First-principles data

| Formula | Symmetry | System | experiment | Functional | Remark | Result |
|---|---|---|---|---|---|---|
| HfZr2Se3Te3 | - | two-dimensional crystal | - | r2SCAN | - | cell parameter a 3.891 Å; b-axis length 20.31 Å; thickness t measured between outermost atomic centres 3.709 Å |
| Ba2MgAu6Al | R-3m | - | - | PBEsol | - | cell parameter a 6.858 Å; c lattice constant 18.03 Å |
| rubidium rhenium bromide (Rb2ReBr6) | Fm-3m | - | a = 10.49 Å (K2PtCl6 type, X-ray powder diffraction) | r2SCAN | not the ground state | cell parameter a 10.59 Å |
| Ti3ZnC2 MAX phase | - | substitutional Zr impurity at the Ti site (3-fold site), 1 in every 24 substituted | - | r2SCAN | - | cell parameter a 3.077 Å; c lattice constant 18.56 Å; ⟨d⟩ from the doped site to its 3 NNs 2.222 Å; change in average atomic volume 0.978 % |
| barium lead selenide (BaPb3Se4) | P4/mmm | - | - | HSE06 | - | cell parameter a 4.457 Å; c lattice constant 12.56 Å; density ρ 7.152 g/cm³; average nearest-neighbor distance 3.077 Å; mean bond length at the Se site for 6-fold coordination 3.148 Å |
| niobium arsenide (NbAs2) | C2/m | substitutional Li impurity at the As site (8-fold site), 1 in every 24 substituted | - | r2SCAN | - | cell parameter a 9.434 Å; b-axis length 3.419 Å; c lattice constant 7.805 Å; ⟨d⟩ from the doped site to its 8 NNs 2.860 Å; change in average atomic volume 0.064 % |
| La6P5S | C2/m | substitutional Hf impurity at the La site (site 2 of 2), 1 in every 18 substituted | - | r2SCAN | - | cell parameter a 7.338 Å; b-axis length 12.71 Å; c lattice constant 7.338 Å; ⟨d⟩ from the doped site to its 6 NNs 2.789 Å; change in average atomic volume -2.401 % |
| barium strontium cadmium arsenide (BaSrCdAs2) | Cmc21 | substitutional S impurity at the As site (6-fold site), 1 in every 12 substituted | - | r2SCAN | - | cell parameter a 4.563 Å; b-axis length 17.57 Å; c lattice constant 7.638 Å; ⟨d⟩ from the doped site to its 6 NNs 3.063 Å; change in average atomic volume -0.086 % |
| rock-salt PbTe | Fm-3m | Au substituting for Pb, 1 in 16 | - | r2SCAN | - | cell parameter a 6.483 Å; ⟨d⟩ from the doped site to its 6 NNs 3.087 Å; change in average atomic volume -2.389 % |
| lutetium scandium aluminum oxide (Lu2ScAlO6) | C2/m | substitutional Ti impurity at the Sc site, 1 in every 4 substituted | - | HSE06 | - | cell parameter a 9.244 Å; b-axis length 5.355 Å; c lattice constant 5.314 Å; ⟨d⟩ from the doped site to its 6 NNs 2.035 Å; change in average atomic volume -0.626 % |
| yttrium silicide (YSi3) | I4/mmm | substitutional Mo impurity at the Y site (12-fold site), 1 in every 8 substituted | - | r2SCAN | - | cell parameter a 7.223 Å; c lattice constant 10.53 Å; ⟨d⟩ from the doped site to its 12 NNs 2.811 Å; change in average atomic volume -2.693 % |
| MgHg5SeTe5 | Cm | Tl substituting for Hg (site 4 of 5), 5% Tl | - | r2SCAN | - | cell parameter a 19.96 Å; b-axis length 4.615 Å; c lattice constant 9.205 Å; ⟨d⟩ from the doped site to its 4 NNs 2.963 Å; change in average atomic volume 0.891 % |
| Mn-Zn-Ga compound MnZnGa2 | P4/mmm | - | - | PBEsol | - | cell parameter a 3.861 Å; c lattice constant 3.724 Å |
| Ag12Zn3Ga | P4/mmm | - | - | r2SCAN | - | cell parameter a 4.089 Å; c lattice constant 15.88 Å |
| lanthanum palladium copper arsenide (La2PdCu3As4) | P-4m2 | - | - | r2SCAN | - | cell parameter a 4.373 Å; c lattice constant 9.785 Å |
| calcium yttrium scandium selenide (CaYSc2Se4) | P2/m | substitutional Pb impurity at the Ca site, 1 in every 4 substituted | - | r2SCAN | - | cell parameter a 6.952 Å; b-axis length 3.988 Å; c lattice constant 6.937 Å; ⟨d⟩ from the doped site to its 6 NNs 2.963 Å; change in average atomic volume 1.257 % |
| D0c Pt3Al | - | - | - | PBEsol | - | cell parameter a 5.455 Å; c lattice constant 7.826 Å |
| MgNiP2O7 | C2 | - | - | r2SCAN | - | cell parameter a 6.419 Å; b-axis length 8.242 Å; c lattice constant 4.481 Å |
| Mg-Pd-Ag compound MgPd2Ag | P4/mmm | substitutional Au impurity at the Pd site, 1 in every 16 substituted | - | r2SCAN | - | cell parameter a 4.138 Å; c lattice constant 3.709 Å; ⟨d⟩ from the doped site to its 12 NNs 2.846 Å; change in average atomic volume 0.421 % |
| carlfriesite (CaTe3O8) | - | substitutional Se impurity at the O site (site 2 of 4), 1 in every 16 substituted | - | HSE06 | doubtful: two programs disagree under PBEsol | cell parameter a 13.65 Å; b-axis length 5.928 Å; c lattice constant 10.24 Å; average nearest-neighbor distance at the doped site 2.474 Å; change in average atomic volume 12.46 % |
| ScNi2AsO6 | R3 | substitutional Ti impurity at the Sc site, 1 in every 4 substituted | - | r2SCAN | - | cell parameter a 5.027 Å; c lattice constant 13.68 Å; ⟨d⟩ from the doped site to its 6 NNs 2.068 Å; change in average atomic volume -0.515 % |
| Y6Al2O | Fm-3m | Ge substituting for Al, 12.5% Ge | - | r2SCAN | - | cell parameter a 9.548 Å; ⟨d⟩ from the doped site to its 12 NNs 3.365 Å; change in average atomic volume -0.527 % |
| MoVSe3Te | P3m1 | Fe substituting for V, 1 in 4 | - | rev-vdW-DF2 | - | cell parameter a 3.355 Å; c lattice constant 12.99 Å; ⟨d⟩ from the doped site to its 6 NNs 2.446 Å; change in average atomic volume -1.140 % |
| GeS | P21/m | substitutional Pb impurity at the Ge site, x_Pb = 6.25% | - | r²SCAN+rVV10 | - | cell parameter a 4.342 Å; b-axis length 3.669 Å; c lattice constant 5.670 Å; change in average atomic volume 2.378 % |
| Nb-V-Cr compound NbVCr4 | F-43m | - | - | r2SCAN | - | cell parameter a 6.779 Å; density ρ 7.501 g/cm³; average nearest-neighbor distance 2.531 Å; mean bond length at the V site for 16-fold coordination 2.841 Å |
| TeSe2 | R-3m | - | - | HSE06+D3 | - | cell parameter a 3.913 Å; c lattice constant 19.10 Å; density ρ 5.618 g/cm³; average nearest-neighbor distance 2.789 Å; average spacing between adjacent layers 6.366 Å |
| erbium silver tungsten oxide (ErAgW2O8) | C2/m | - | a = 9.86, b = 10.67, c = 7.2 Å (diffraction, on the paper's own axes) | PBEsol | - | cell parameter a 9.813 Å; b-axis length 10.69 Å; c lattice constant 7.141 Å; β (conventional cell) 127.3 degrees |
| CaPb2O2Cl2 | - | substitutional Sn impurity at the Pb site in a sheet, 1 in every 10 substituted | - | HSE06 | - | cell parameter a 3.849 Å; b-axis length 12.82 Å; thickness t measured between outermost atomic centres 3.878 Å; ⟨d⟩ from the doped site to its 3 NNs 2.159 Å; relative change in area per atom -0.320 % |
| Mg-Hf-Au compound Mg3HfAu4 | P4/mmm | substitutional Cd impurity at the Mg site (site 1 of 2), 1 in every 12 substituted | - | r2SCAN | - | cell parameter a 3.248 Å; c lattice constant 13.70 Å; ⟨d⟩ from the doped site to its 8 NNs 2.888 Å; change in average atomic volume 0.486 % |
| high-pressure δ-V2O5 | - | substitutional C impurity at the O site (site 1 of 3), x_C = 5% | - | HSE06 | - | cell parameter a 12.01 Å; b-axis length 4.671 Å; c lattice constant 5.361 Å; ⟨d⟩ from the doped site to its 2 NNs 1.937 Å; change in average atomic volume 2.298 % |
| Ti8C5 | R-3m | Ge substituting for C (site 3 of 3), 1 in 10 | - | r2SCAN | - | cell parameter a 6.226 Å; c lattice constant 14.95 Å; ⟨d⟩ from the doped site to its 6 NNs 2.344 Å; change in average atomic volume 4.425 % |
| calcium thallium bromide (CaTlBr3) | - | two-dimensional crystal | - | HSE06 | - | cell parameter a 4.321 Å; b-axis length 12.05 Å; thickness t measured between outermost atomic centres 4.129 Å |